First-principles data

SmPd2Al3 (P6/mmm, #191) by vdW-DF3-opt2 => cell volume per atom 17.8 Å³/atom; vs observed: volume = 17.76 Å³/atom (diffraction)